DFT results

AlB3N4 (P-43m), +4.5% axial strain along [111] at fixed cross-section; HSE06@PBE; calculated band gap E_g 4.87 eV
tungsten iridium oxide (WIrO4) (Pmmm), +1% axial strain along [100] at fixed cross-section; DFT-PBE; density of states within about 0.4 eV of the Fermi energy 0.486 states/eV per atom
Ca2H3AsO6 (P-62m); DFT-r2SCAN (remark: doubtful: two programs disagree under PBEsol); calculated minimum vertical band gap 1.578 eV
Cd2SeTe (P-4m2); DFT-PBEsol; volume per atom 30.9 Å3/atom
Mg2ZnO3 (P-3m1), -1.2% biaxial strain in the (0001) plane; DFT-r2SCAN; average electron effective mass 0.35 mₑ
paraguanajuatite (Bi2Se3); MACE-MPA-0+D3(BJ) (machine-learned potential); bulk elastic modulus 38 GPa; vs measured: bulk modulus = 32.9 GPa (powder, equation-of-state fit)
Lu2Si2O7 (Fd-3m); DFT-r2SCAN; harmonic average of the effective mass of holes over crystal directions 1.344 mₑ
NiPS3 (C2/m), +1.5% equibiaxial strain in (001); r2SCAN+rVV10; net magnetic moment μ 0.00 μB per atom
La2Hf2O7 pyrochlore; DFT-PBE; volume per atom 14.3 Å3/atom
Mo-Pt compound MoPt (P4/mmm), fixed CoPt cell; MACE-MPA-0 (machine-learned potential); lowest ω_opt(Γ) (< 0 if imaginary) 190.5 cm⁻¹
Hf-Cu compound HfCu (Cm); DFT-PBEsol; shortest distance between copper and a neighbouring atom 2.523 Å
strontium zirconium titanium oxide (Sr2ZrTiO6) (Amm2); vdW-DF (remark: doubtful: it includes the strain energy of another functional's geometry); formation energy -3.59 eV per atom
cadmium mercury zinc sulfide (CdHg2ZnS4) (Cm), [010]–[100] shear strain: +3%; Stillinger-Weber (force field); strain energy 1.452 meV/atom; shear stress component 0.654 GPa
10H-SiC (P3m1); WC; calculated minimum vertical band gap 3.043 eV; vs measured: SiC (cubic, F-43m): smallest direct gap = 6.0 eV (300 K)
YCN (C2/m); DFT-r2SCAN; ρ_calc 4.487 g/cc; mean nearest-neighbour (NN) spacing 1.698 Å; lattice constant a 6.532 Å; b-axis length 3.755 Å; c lattice constant 6.954 Å; β (conventional cell) 94.32 °
Sr-Mn-Bi compound SrMnBi2 (I-4m2); DFT-PBEsol; lattice constant a 4.504 Å; c lattice constant 22.36 Å; ρ_calc 8.209 g/cc; mean nearest-neighbour (NN) spacing 3.046 Å; shortest center-to-vertex distance in the Mn coordination polyhedron 2.781 Å; d_max from Mn to its first coordination shell 2.781 Å
cadmium zinc sulfide (CdZnS2) (P63mc), +2% equibiaxial strain in (10-10); DFT-PBEsol; harmonic average of the effective mass of holes over crystal directions 0.370 mₑ; strain energy 5.449 meV/atom; average in-plane stress (tensile positive) 2.121 GPa
nickel titanium tin oxide (Ni4TiSnO8) (F-43m); DFT-PBEsol (remark: not the ground state; without LO-TO splitting); highest optical phonon frequency at Γ 673 cm⁻¹
InAlPSb (R3m), -1% equibiaxial strain in (0001); DFT (LDA) (remark: without LO-TO splitting); highest optical phonon frequency at Γ 420 cm⁻¹
W4Se3Te5 (P3m1); rev-vdW-DF2; volume per atom 23.5 Å3/atom
scandium aluminum oxide (ScAlO3) (R-3); DFT (LDA); G_Hill 105.4 GPa; E_Hill 273.1 GPa; second-order elastic constant C11 388.2 GPa; second-order elastic constant C12 184.5 GPa; second-order elastic constant C13 132.8 GPa; vs measured: ScAlO3 (perovskite, Pnma): shear modulus = 140 GPa (isotropic aggregate value)
beta-SnTe; DFT-r2SCAN; G_Hill 27.06 GPa; E_Hill 67.36 GPa; second-order elastic constant C11 123.1 GPa; second-order elastic constant C12 4.39 GPa; second-order elastic constant C44 14.99 GPa; ν_VRH 0.245; vs measured: shear modulus = 20.8 GPa (isotropic average of measured elastic constants), Young's modulus = 51.2 GPa (ultrasonic pulse echo), C11 = 112.5 GPa (298 K), C12 = 7.5 GPa (298 K), C44 = 9.69 GPa (298 K), Poisson's ratio = 0.3 (ultrasonic pulse echo)
scandium lanthanum boride (Sc3LaB) (Pm-3m); DFT (LDA); density of states within about 0.2 eV of the Fermi energy 1.397 states/eV per atom; G_Hill 27.49 GPa; E_Hill 72.71 GPa; second-order elastic constant C11 133.5 GPa; second-order elastic constant C12 35.57 GPa; second-order elastic constant C44 18.30 GPa
magnesium mercury oxide (MgHgO2) (Amm2); DFT-PBE; volume per atom 13.3 Å3/atom